Within MEAM (force field), tetragonal Mn2Fe3Ni5 in P4/mmm is found to have a volume of 12 Å^3/atom.
chalcopyrite ZnSnP2 in I-42d (-2% biaxial strain in the (001) plane) was studied in HSE06, where its computed electronic band gap equals 1.7 eV. In experiments on unstrained ZnSnP2 (chalcopyrite, I-42d), the band gap is 1.64 eV (photoelectrochemical measurement).
Within SCAN+rVV10, cubic Zr2MnS4 in Fd-3m (spins ferromagnetic) (remark: doubtful: it includes the strain energy of another functional's geometry) is found to have a formation energy of -1.6 eV/atom.
Mo4TiSSe9 in P3m1 was studied in r2SCAN+rVV10, where its bulk elastic modulus equals 44 GPa.
Within EAM (force field), orthorhombic FeCu2 in Fmmm (+1.5% biaxial strain in the (001) plane) (remark: not the ground state) is found to have a volume of 12 Å^3/atom.
MgIrLi2 in I4/mmm was studied in PET-MAD-S 1.6 (machine-learned potential), where its formation energy equals -0.1 eV/atom.
Within SCAN, Mg3HfAu4 in P4/mmm is found to have a volume of 17 Å^3/atom.
trigonal InAlAs2 in P3m1 (on the lattice of GaAlAs2) was studied in HSE06, where its computed smallest direct gap equals 1.502 eV.
Within optPBE-vdW, rhombohedral Sc2AsSb in R-3m is found to have a computed electronic band gap of 0.0 eV.
Ta5Ru in Cmmm (+4.5% shear strain between [010] and [100]) was studied in r²SCAN, where its average nearest-neighbor distance equals 2.721 Å, its distance from tantalum to the closest atom in its first coordination shell equals 2.708 Å and its maximum first-shell bond length around tantalum equals 3.331 Å.
Heusler PrAg2In was studied in r²SCAN (remark: not the ground state), where its computed electronic band gap equals 0.0 eV. In the lab, PrAg2In (Fm-3m) shows a band gap of 0 eV (Heusler, a metal, no gap).
tetragonal Sc4GaN5 in I-4m2 was studied in PET-OMAD-S+D3(BJ) (machine-learned potential), where its lowest Γ-point phonon frequency excluding acoustic modes (imaginary reported as negative) equals 96.85 cm^-1.
Within PBEsol, tetragonal Rb2CaBr4 in I4/mmm is found to have a directionally averaged hole effective mass (harmonic mean) of 1.946 mₑ, a Voigt–Reuss–Hill shear modulus of 7.29 GPa, a Young's modulus (Voigt–Reuss–Hill average) of 19.08 GPa, an elastic stiffness coefficient c11 of 38.19 GPa and an elastic stiffness coefficient c12 of 4.05 GPa.
Within optB88-vdW, cubic Ti6RhPd in Pm-3 is found to have a volume of 16 Å^3/atom.
Within LDA, tetragonal Hf2ReRh in P4/mmm is found to have a computed electronic band gap of 0.0 eV.
Within r²SCAN, monoclinic Ni4Au2CuAgPb8 in C2/m (at 1 GPa) is found to have a volume of 21 Å^3/atom.
Within r2SCAN+D3(BJ), S2I in C2/m is found to have a volume of 27 Å^3/atom.
triclinic C16H4Cl4N4 in P-1 was studied in HSE06+D3, where its volume equals 13 Å^3/atom. When C16H4Cl4N4 (P-1) is measured, the volume is 12.89 Å³/atom (296 K, diffraction).
hexagonal K2ScInO4 in P-6m2 (+2% biaxial strain in the (0001) plane) was studied in HSE06, where its conduction-band effective mass equals 0.48 mₑ.
AgCrRh2 in P4/mmm (on the lattice of MgCrRh2) was studied in r²SCAN (remark: doubtful: a control may not isolate what it is meant to, or may not be quite as described), where its elastic stiffness coefficient c11 equals 177.2 GPa, its elastic stiffness coefficient c12 equals 226.4 GPa, its elastic stiffness coefficient c13 equals 196.1 GPa, its elastic stiffness coefficient c33 equals 219.4 GPa and its elastic stiffness coefficient c44 equals 122.1 GPa.
rhombohedral PtCo2Ni2Al5 in R3m was studied in PET-OMat-S (machine-learned potential), where its bulk elastic modulus equals 164 GPa.
Within rSCAN, trigonal Ba3SrGe2O6 in P-3m1 (-2% biaxial strain in the (10-10) plane) is found to have a directionally averaged hole effective mass (harmonic mean) of 1.111 mₑ.
Within PBEsol, monoclinic Li3MgRh4Zn4 in Cm is found to have a Debye temperature Θ_D from the average sound velocity of 327.5 K.
Fe2Co9Pd in P3m1 (-1% uniaxial strain along [0001]) was studied in PBEsol, where its maximum spin magnetic moment on a single atom equals 2.514 μB, its strain energy equals 1.072 meV/atom and its σ (uniaxial, tension positive) equals -3.452 GPa.
tetragonal CrCo6Sn in P4/mmm was studied in PET-OMat-S (machine-learned potential), where its volume equals 12 Å^3/atom.
Within HSE06, trigonal Ti3Pt2NiSi3 in P3m1 (+1% uniaxial strain along [11-20]) is found to have a computed electronic band gap of 1.3 eV.
Within v2-sregTM, rock-salt GaTe in Fm-3m (at 4 GPa) is found to have a DOS within ~0.2 eV of E_F of 0.378 states/eV per atom and an avg. Fermi velocity v_F of 11.81 10⁵ m/s.
Within r²SCAN, Pd7In in I4/mmm (at 5 GPa) is found to have a relative volume variation of -2.632 %.
La3In3Se2S4 in P1 was studied in SOGGA, where its formation energy equals -1.3 eV/atom.
Within PBEsol, Ba5ZnCd5 in Amm2 (+2% biaxial strain in the (001) plane) is found to have a volume of 34 Å^3/atom.
monoclinic CsIBr in C2/m (C2/m order with 50% unlike pairs) was studied in RPA@r2SCAN, where its E − E(Cm order, 100% unlike pairs) equals -54.69 meV/atom.
Within rev-vdW-DF2, cristobalite-type GeO2 in P41212 is found to have a volume of 14 Å^3/atom. Measurements on GeO2 (P42/mnm) find a volume of 9.20 Å³/atom (diffraction).